First-principles data

| Formula | Space group | System | Method | Remark | Result | experiment |
|---|---|---|---|---|---|---|
| KMnS2 | C2/c | ε_[100] = -0.8%, uniaxial | SevenNet-l3i5 (machine-learned potential) | - | average volume per atom 24 Å³/atom | - |
| CdSiO3 | Pmn21 | at 2 GPa | PBE | - | cell parameter a 3.010 angstrom; b-axis lattice constant 3.951 angstrom; c-axis lattice parameter 10.65 angstrom; D_calc 4.943 g/cm³; mean nearest-neighbour distance 1.743 angstrom; minimum nearest-neighbour distance for Cd 2.139 angstrom | CdSiO3 (P21/c) at ambient pressure: density = 4.928 g/cm³ |
| HfZrN2 | P-6m2 | - | PBEsol | - | average volume per atom 12 Å³/atom | - |
| AlH3 | Pnnm | +2% uniaxial strain along [100], other dimensions held | SevenNet-0 (machine-learned potential) | - | energy relative to the unstrained structure 0.814 meV atom⁻¹; axial stress under uniaxial loading (tensile positive) 1.322 GPa | - |
| GeSi2O6 | C2 | - | rigid-ion Morse (force field) | without LO-TO splitting | highest-frequency Γ mode without LO–TO splitting 1049 cm^-1 | - |
| D022 NbAl3 | I4/mmm | at 1.5 GPa | PBE | - | D(E) averaged from about 0.2 eV below to about 0.2 eV above E_F 0.135 states/eV per atom; direction-averaged ω_p 1.633 eV; in-plane Drude plasma frequency 1.587 eV; intraband plasma frequency ω_p (E ∥ c) 1.720 eV; orientationally averaged ρλ figure of merit 72.15 10⁻¹⁶ Ω m²; (ρλ)_ab 78.44 10⁻¹⁶ Ω m² | - |
| Mo3SnS4Se4 | Pmm2 | -2.25% biaxial strain in the (010) plane | PBE+D3(BJ) | - | average volume per atom 19 Å³/atom | - |
| Co2Ni2Cu | R-3m | - | PBEsol | - | calculated energy gap 0.0 eV | - |
| Al4TeSe2S | P3m1 | +1.6% uniaxial deformation along [1-100], cell otherwise fixed | HSE06@PBE | - | calculated min. direct gap 1.878 eV | - |
| GaAlO3 | R32 | - | HSE06@PBE | - | calculated energy gap 5.5 eV | GaAlO3 (alloy, R-3c): band gap = 6.45 eV (film, XPS energy-loss onset) |
| Cs2TlGaBr3F3 | R3m | - | PET-MAD-S 1.6 (machine-learned potential) | - | lowest zone-center optical phonon frequency (negative if imaginary) -66.10 cm^-1 | - |
| ScAlO3 perovskite | - | - | PET-MAD-S 1.6 (machine-learned potential) | - | average volume per atom 9 Å³/atom | volume = 9.30 Å³/atom (293 K, diffraction) |
| Mg6ZnSn | P4/mmm | with the lattice vectors of Mg6HgSn | PBEsol | - | D(E) averaged from about 0.2 eV below to about 0.2 eV above E_F 0.432 states/eV per atom | - |
| AgAl | R-3m | started as R-3m | LDA | doubtful | average Fermi velocity 8.573 10⁵ m/s | - |
| TlH | Fm-3m | - | PBEsol | - | D_calc 10.10 g/cm³; mean nearest-neighbour distance 2.566 angstrom; cell parameter a 5.131 angstrom; average H-site bond length (6 nearest neighbors) 2.566 angstrom | - |
| C15 YIr2 | Fd-3m | -0.5% biaxial strain in the (001) plane | PBEsol | without LO-TO splitting | highest-frequency Γ mode without LO–TO splitting 228 cm^-1 | - |
| AlN | - | - | LDA | - | calculated energy gap 4.4 eV | band gap = 5.9 eV (hexagonal, 293 K) |
| half-Heusler ZrCoSb | - | - | PBE | - | average volume per atom 19 Å³/atom | - |
| NaBeSb | P63/mmc | - | PBEsol | - | calculated min. direct gap 1.552 eV | - |
| As | R-3m | - | PET-MAD-S 1.6 (machine-learned potential) | - | average volume per atom 20 Å³/atom | As (Cmce): volume = 22.13 Å³/atom (diffraction) |
| CaPdCdGa2 | P4/nmm | - | rev-vdW-DF2 | doubtful | D(E) averaged from about 0.2 eV below to about 0.2 eV above E_F 0.430 states/eV per atom | - |
| NbVCo3Cu3 | P-4m2 | - | SevenNet-l3i5 (machine-learned potential) | - | single-crystal elastic constant C44 49.30 GPa | - |
| CoPt | Pm-3m | - | SCAN | - | D(E) averaged from about 0.2 eV below to about 0.2 eV above E_F 0.668 states/eV per atom; average Fermi velocity 4.604 10⁵ m/s; spin polarisation of the electronic states near the Fermi level -74.83 %; maximum local spin moment 2.194 Bohr magnetons | CoPt (CuAuI type, P4/mmm): ordered moment = 1.6 μB (for Co, ordered) |
| Ge2ZrHfO6 | P4/mmm | - | PBE | - | D_calc 6.095 g/cm³; mean nearest-neighbour distance 2.222 angstrom; cell parameter a 5.818 angstrom; c-axis lattice parameter 4.113 angstrom; average Ge-site bond length (12 nearest neighbors) 2.909 angstrom | - |
| In5Ga2P4As3 | R3m | under biaxial strain of +3% in the (11-20) plane | PBE | - | average volume per atom 27 Å³/atom | - |
| SnSiGe | Cm | under biaxial strain of -0.8% in the (100) plane | SevenNet-l3i5 (machine-learned potential) | - | average volume per atom 26 Å³/atom | - |
| La2ScAlO6 | I4/m | - | PBE | - | average volume per atom 12 Å³/atom | - |
| Ga2PSb | P-4m2 | with the lattice vectors of Ga2AsSb | optB88-vdW | - | G_VRH 32.63 GPa; Hill Young's modulus E_H 77.54 GPa; single-crystal elastic constant C11 86.13 GPa; single-crystal elastic constant C12 10.63 GPa; single-crystal elastic constant C13 26.02 GPa; single-crystal elastic constant C33 75.36 GPa | - |
| SnSi7C8 | Pm | under +4.5% shear between [010] and [001] | r²SCAN | - | energy relative to the unstrained structure 10.32 meV atom⁻¹; shear stress 6.673 GPa | - |
| CuGaO2 | I4mm | - | r2SCAN+D3(BJ) | - | E_f -0.9 eV/atom | - |
| Ta3Si | P42/n | ε_[001] = -1.6%, uniaxial | PBEsol | - | average volume per atom 16 Å³/atom | - |
| AgCu3O2 | Cmce | +2% uniaxial deformation along [100], cell otherwise fixed | PBEsol | - | mean nearest-neighbour distance 1.883 angstrom; shortest center-to-vertex distance in the Cu coordination polyhedron 1.824 angstrom; longest Cu–neighbour distance in the first coordination sphere 1.824 angstrom | - |